Compound, Space group, Case, Functional, Result, experimental value
barium disilicide (BaSi2), P6/mmm, "substitutional Zn on the Si site, substitution level 1/24", DFT-PBEsol, ΔE_sub -0.47 eV, -
Au1 Pd2 Pt9, P4/mmm, -, r2SCAN+rVV10, density of states within about 0.4 eV of the Fermi energy 1.374 states/eV per atom, -
Pt2 Ti1, Immm, "(010) surface plane, 7.5 Å thick film", MEAM (force field), surface formation energy 2.99 J m⁻², -
Pd2 V3, I4/mmm, "neutral Pd vacancy, 25-atom simulation cell", DFT-PBEsol, density of states within about 0.4 eV of the Fermi energy 0.935 states/eV per atom, -
ThPtAl, P-62m, "(10-10) surface, 6.2 Å film", DFT-HSE06, electron work function 2.86 eV, -
gallium tantalate (GaTaO4), C2/m, "(110) surface plane, 3.6 Å thick film", SCAN, calculated energy gap 4.13 eV, "bulk GaTaO4 (P2/c): band gap = 4.61 eV (powder, diffuse reflectance)"
plutonium diantimonide (PuSb2), Cmce, -, optPBE-vdW, density of states within about 0.4 eV of the Fermi energy 2.274 states/eV per atom; degree of spin polarisation around E_F 81.18 %; max. atomic spin moment m_s 5.034 Bohr magnetons, -
As1 Au1 Sr1, P-6m2, "(11-20) surface plane, 6.7 Å thick film", DFT-PBEsol, electron work function 3.90 eV, -